Computed values

GaBP2 (R3m), ε_biax = -0.8% in the (0001) plane | PET-OMat-S (machine-learned potential) (remark: without LO-TO splitting) | ω_max(Γ) 709 1/cm
SnSeTe (P63mc) | PBE+D3(BJ) | lattice constant a 3.975 Å | lattice parameter c 11.92 Å | D_calc 6.621 g/cm³ | average nearest-neighbor distance ⟨dNN⟩ 2.922 Å | shortest Se–neighbor distance in the first coordination shell 2.877 Å | longest Se–X distance (X = first-shell neighbor) 3.233 Å
ZrMoN2 (R-3m) | DFT (PBEsol) | D(E) averaged from about 0.2 eV below to about 0.2 eV above EF 0.538 states/eV per atom | mean Fermi speed 4.864 10⁵ m/s
Mn5SbO8 (R-3m) | PBE+U | lattice constant a 6.235 Å | lattice parameter c 15.75 Å
Pb2ZrSnSe6 (Cm) | DFT (PBEsol) | electron band mass 0.50 m₀
Fe2PtPd9 (P4/mmm) | DFT-LDA | magnetic moment 0.75 μB/atom
WMoN2 (P-3m1), +1.6% biaxial strain in the (0001) plane | DFT (PBE) | lattice constant a 2.905 Å | lattice parameter c 5.689 Å | D_calc 12.30 g/cm³ | average nearest-neighbor distance ⟨dNN⟩ 2.195 Å | shortest Mo–neighbor distance in the first coordination shell 2.207 Å | longest Mo–X distance (X = first-shell neighbor) 2.207 Å
ordered In0.4Ga0.6P (R3m), ε_biax = -1.5% in the (0001) plane | DFT (PBEsol) | lattice strain perpendicular to the (0001) planes 0.797 %
CaMnF4 (I4/mcm), ε_biax = +2.4% in the (001) plane | DFT (PBE) | lowest zone-center optical phonon frequency (negative if imaginary) -73.06 1/cm
ordered Mg0.4Cd0.6S0.8Te0.2 (I-4m2) | DFT (PBEsol) | compression modulus 55 GPa
Rb4TiPtBr12 (P-3m1) | HSE06 hybrid DFT | calculated band gap Eg 2.36 eV
Mg4Ga2O7 (P63/mmc) | MACE-MPA-0 (machine-learned potential) | volume 11.7 Å3/atom
Cs3B2V3O12 (P-62m) | r2SCAN meta-GGA | largest on-site spin moment 0.000 Bohr magnetons
Fe3Co5 (Pmm2), ε_biax = +1.6% in the (010) plane | PET-OMat-S (machine-learned potential) | volume 10.7 Å3/atom
Ca2TiRuO6 (P4/mmm), lattice parameters set to Sr2TiRuO6 values | r2SCAN meta-GGA (remark: doubtful) | largest on-site spin moment 1.123 Bohr magnetons
ordered W0.5Mo0.5Te2, isolated sheet | MS2 | CBM depth below vacuum 3.72 eV
Si4C3Ge (Cm) | PET-OMat-S (machine-learned potential) | volume 12.8 Å3/atom
SnPbGeSi (Pmm2), -1.5% biaxial strain in the (001) plane | PET-OMAD-S (machine-learned potential) | volume 28.7 Å3/atom
GeSi5 (P3m1) | DFT (PBE) | formation energy 0.01 eV atom⁻¹
cubic antiperovskite Ca3PbO | DFT (PBEsol) | lattice constant a 4.805 Å | D_calc 5.140 g/cm³ | average nearest-neighbor distance ⟨dNN⟩ 2.602 Å | shortest O–neighbor distance in the first coordination shell 2.403 Å | longest O–X distance (X = first-shell neighbor) 2.403 Å [expt.: a = 4.847 Å (diffraction)]
ordered Ge0.7Si0.3 (R3m), -1% uniaxial deformation along [11-20] | GFN1-xTB (tight binding) (remark: doubtful: the gap is so narrow that the bands may be crossed or inverted) | calculated band gap Eg 0.02 eV
ordered CuAl0.5Ga0.5O2 (P-3m1), ε_biax = -0.8% in the (10-10) plane | DFT (PBE) | strain energy Es 1.928 meV atom⁻¹ | mean in-plane stress σ∥ (positive = tensile) -3.316 GPa
ordered GeSe0.5Te0.5, isolated sheet, biaxially strained in plane by +6% | r2SCAN+rVV10 | CBM depth below vacuum 3.95 eV
ScTaP2 (P63/mmc) | DFT (PBEsol) | D(E) averaged from about 0.2 eV below to about 0.2 eV above EF 0.130 states/eV per atom
brookite TiO2 (Pbca), ε_biax = +1% in the (001) plane | SevenNet-0 (machine-learned potential) | strain energy Es 1.908 meV atom⁻¹ | mean in-plane stress σ∥ (positive = tensile) 2.727 GPa
HfZrNbN3 (P-3m1), ε_biax = -1.5% in the (0001) plane | DFT (PBEsol) | calculated band gap Eg 0.00 eV
ordered Cd0.25Mg0.75Te (Cm) | DFT (PBEsol) | lowest zone-center optical phonon frequency (negative if imaginary) 31.17 1/cm | one-third of the trace of the high-frequency dielectric tensor 6.192 | zero-frequency electronic refractive index (directional average) 2.489
CdTeMoO6, sheet | DFT (PBEsol) (remark: doubtful) | hole effective mass (harmonic mean over directions) 4.511 m₀
zeta-Nb2O5, -1.5% uniaxial deformation along [100] | BLYP (remark: doubtful) | hole effective mass (harmonic mean over directions) 2.727 m₀
ordered Cd0.8Zn0.2Te (R3m) | PET-MAD-S 1.6 (machine-learned potential) (remark: without LO-TO splitting) | ω_max(Γ) 186 1/cm
L10 FePt | MACE-MPA-0 (machine-learned potential) | C44 103.6 GPa
SrMgSe2 (R-3m) | PBEsol+D3 | lowest zone-center optical phonon frequency (negative if imaginary) 121.8 1/cm